According to MGGAC, ScBiS2 (space group P1) has a computed bandgap of 0.40 eV.
At the r²SCAN level, MoYRa2O6 (space group Fm-3m) (+0.75% biaxial strain in the (001) plane) shows a computed bandgap of 0.00 eV.
At the HISS level, PtZn2 (space group P-3m1) shows a computed bandgap of 0.00 eV.
At the GGA-PBEsol level, ordered HgSe0.5Te0.5 (space group I-42d) shows a computed bandgap of 0.00 eV.
According to HSE06, rhombohedral copper(I) ferrite has a computed bandgap of 1.61 eV. Experimentally, it has a band gap of 1.15 eV (optical).
According to HISS, cubic trihafnium tetranitride (space group I-43d) (-3% uniaxial strain along [110]) has a computed bandgap of 2.37 eV. As measured, unstrained Hf3N4 (I-43d) has a band gap of 2.05 eV (soft X-ray absorption and emission spectroscopy).
According to GGA-PBEsol, CuCo2Nb3 (space group P-3m1) (+2% uniaxial strain along [11-20]) has a computed bandgap of 0.00 eV.
According to LDA, Ca3S2Se (space group P-3m1) (-1.2% biaxial strain in the (10-10) plane) has a computed bandgap of 1.98 eV.
According to DD-PBE0, ZrAl4SiO10 (space group Amm2) has a computed bandgap of 7.64 eV.
According to HSE06+D3(BJ), Ga2SrH6 (space group R3m) has a computed bandgap of 3.05 eV.
At the MVS level, Sn2Ta2S7Se (space group P3m1) (-1.5% uniaxial strain along [11-20]) shows a computed bandgap of 0.00 eV.
At the HSE06 level, CuBaBSe3 (space group C2/m) shows a computed bandgap of 1.79 eV.
According to evGW@r²SCAN, silver gallium ditelluride (space group I-42d) has a computed bandgap of 1.31 eV. In experiments on it, the band gap is 1.35 eV (chalcopyrite).
At the HSE06 level, AgPdSc4 (space group Cmmm) shows a computed bandgap of 0.00 eV.
At the SOGGA11-X level, ordered HgS0.5Te0.5 (space group P-4m2) shows a computed bandgap of 1.41 eV.
At the HSE06 level, rhombohedral barium bismuth oxide (+0.75% biaxial strain in the (11-20) plane) (remark: doubtful: the cells may differ in a second way, such as a distortion that only some of them made, so their differences needn't come from the stated change) shows a computed bandgap of 0.94 eV.
According to r²SCAN, InYTe2 (space group Cm) has a computed bandgap of 0.27 eV.
At the HSE06 level, PbLiNaGeS4 (space group I-4) shows a computed bandgap of 3.08 eV.
According to HSE12s, Zr2HfY (space group Cmmm) has a computed bandgap of 0.00 eV.
According to AM05, YBaTe2F (space group P4/mmm) (on the lattice of BaYSe2F) has a computed bandgap of 0.36 eV.
According to HSE12, PdAu2Cr (space group P4/mmm) has a computed bandgap of 0.00 eV.
According to HSE06, ordered Mg0.5Hg0.5Se (space group P4/mmm) has a computed bandgap of 0.00 eV.
At the HISS level, Al7Ru (space group Cmmm) shows a computed bandgap of 0.00 eV.
According to LC-ωPBE, anticotunnite dilithium oxide has a computed bandgap of 13.23 eV. As measured, Li2O (Fm-3m) has a band gap of 8.0 eV.